DFT results

formula & symmetry & system & theory & remark & result & experiment \\
\hline
Rb2Sn2O3 & No. 166 & - & HSE06@PBE & - & calculated band gap 1.89 eV & - \\
HfTi5N6 & No. 10 & under biaxial strain of -2.4% in the (001) plane & LDA & - & density of states within about 0.4 eV of the Fermi level 0.375 states/eV per atom & - \\
ordered Ta0.5Nb0.5As0.5P0.5 & No. 44 & under biaxial strain of -0.5% in the (100) plane & r2SCAN & doubtful: the k-mesh, or the interpolation on it, may be too coarse & density of states within about 0.2 eV of the Fermi level 0.135 states/eV per atom & - \\
Al2NP & No. 160 & ε_[1-100] = -2%, uniaxial & MACE-MPA-0 (machine-learned potential) & - & energy relative to the unstrained cell 2.250 meV/atom; uniaxial stress, positive in tension -2.346 GPa & - \\
PbB2SiO6 & R-3 & - & r2SCAN & doubtful: it includes the strain energy of another functional's geometry & formation energy -2.45 eV/atom & - \\
ScZnAlO4 & No. 160 & -3% (0001) biaxial strain, out-of-plane dimension fixed & PET-MAD-S 1.6 (machine-learned potential) & - & energy relative to the unstrained cell 27.19 meV/atom; mean in-plane stress, positive in tension -14.56 GPa & - \\
ice VIII (dihydrogen monoxide) & No. 141 & +1% (001) biaxial strain, out-of-plane dimension fixed & r2SCAN & - & calculated band gap 5.85 eV & unstrained H2O (ice, P63/mmc): optical gap 7.4 eV (ultraviolet absorption edge) \\
HfZrO4 & Pmmn & at 8 GPa & HSE06@PBE & - & calculated band gap 6.21 eV & - \\
rock-salt NbC & Fm-3m & +0.8% biaxial strain in the (001) plane & optB88-vdW & - & volume 11.6 Å³/atom & unstrained NbC (Fm-3m): volume 11.16 Å³/atom (diffraction) \\
TiPtSi2 & Pm & +1% uniaxial strain along [100] & PET-OMAD-S (machine-learned potential) & - & volume 15.2 Å³/atom & - \\
K2Zn6O7 & P42/mnm & +1.5% biaxial strain in the (100) plane & PBEsol & - & volume 13.2 Å³/atom & unstrained K2Zn6O7 (P42nm): volume 13.20 Å³/atom (diffraction) \\
nickel monoboride & No. 221 & - & SevenNet-l3i5 (machine-learned potential) & - & bulk modulus 364 GPa & - \\
Sr2ZrTiO6 & I4/m & - & rigid-ion Morse (force field) & doubtful & energy relative to the Pmm2 structure -23.53 meV/atom & - \\
MoV3O8 & No. 8 & P = 6 GPa & r2SCAN & - & volume 11.1 Å³/atom & - \\
CoCu & Pmm2 & +0.75% biaxial strain in the (001) plane & PBEsol & - & lattice constant a 2.491 Å; lattice constant b 3.578 Å; lattice constant c 7.428 Å; density 9.214 g/cm³; mean distance to the nearest neighbour 2.440 Å; shortest distance from Cu to its first shell of neighbours 2.418 Å & - \\
Pt2NiCd & C2/m & - & PBE & doubtful: it includes the strain energy of another functional's geometry & formation energy -0.08 eV/atom & - \\
SnSiGe2 & P-4m2 & - & r2SCAN & - & volume 24.8 Å³/atom & - \\
Cd3Ag3AsP2 & No. 174 & - & PBEsol & - & density 7.913 g/cm³; mean distance to the nearest neighbour 2.672 Å; lattice constant a 6.969 Å; lattice constant c 3.980 Å; mean distance from the Cd site to its 15 nearest neighbours 3.205 Å & - \\
Ta2NbSi6 & No. 21 & - & PBE & - & density of states at the Fermi level 0.358 states/eV per atom & - \\
GeY2S4 & No. 119 & - & PBEsol & - & density 3.944 g/cm³; mean distance to the nearest neighbour 2.689 Å; lattice constant a 5.428 Å; lattice constant c 10.82 Å; mean distance from the Y site to its 6 nearest neighbours 2.704 Å & - \\
ordered Cu3P0.5As0.5 & No. 123 & - & PBEsol & - & density of states within about 0.2 eV of the Fermi level 0.296 states/eV per atom & - \\
WTiO4 & No. 65 & - & PBE & - & density of states within about 0.2 eV of the Fermi level 0.605 states/eV per atom & - \\
LiNbO3-type zinc tin trioxide & No. 161 & ε_[11-20] = +2%, uniaxial & PBEsol & - & lattice constant a 5.286 Å; lattice constant c 13.94 Å; density 6.766 g/cm³; mean distance to the nearest neighbour 2.012 Å; shortest distance from Sn to its first shell of neighbours 2.050 Å; longest distance from Sn to its first shell of neighbours 2.129 Å & unstrained ZnSnO3 (R3c): a = 5.262, c = 14.003 Å (powder) \\
ordered In2S1.5Se1.5 & No. 155 & under biaxial strain of -2.4% in the (10-10) plane & PBE & without LO-TO splitting & highest zone-center phonon frequency 283 cm-1 & - \\
GeSi2 & No. 119 & under biaxial strain of +1% in the (001) plane & LDA & - & energy relative to the unstrained cell 1.969 meV/atom; mean in-plane stress, positive in tension 1.548 GPa & - \\
SnSi7C8 & R3m & - & PBE & doubtful: the gap is so narrow that the bands may be inverted & hole mass (harmonic mean over directions) 0.618 m_e & - \\
Mg3N2O8 & No. 14 & - & PBE & doubtful & hole mass (harmonic mean over directions) 6.957 m_e & - \\
PdNiGe2 & No. 26 & under biaxial strain of -3% in the (001) plane & PBEsol & - & calculated band gap 0.00 eV & - \\
BaIn2Te4 & - & ultrathin sheet, lattice fixed to that of BaBi2Te4 & PBE0@PBE & - & electron affinity 4.60 eV & - \\
ordered Sn0.25Ge0.75S & No. 8 & - & GW (G0W0 from PBE) & doubtful: the gap is so narrow that the bands may be crossed or inverted & calculated smallest direct gap 0.131 eV & Sn0.25Ge0.75S (Pnma): smallest direct gap 1.43 eV (nanostructure, diffuse reflectance) \\
TaMoCo6 & No. 187 & - & PBEsol & - & formation energy -0.19 eV/atom & - \\
CaZrPd6Si4 & P6/mmm & - & MACE-MPA-0 (machine-learned potential) & - & lowest optical phonon at the zone centre (negative if imaginary) -74.47 cm⁻¹ & - \\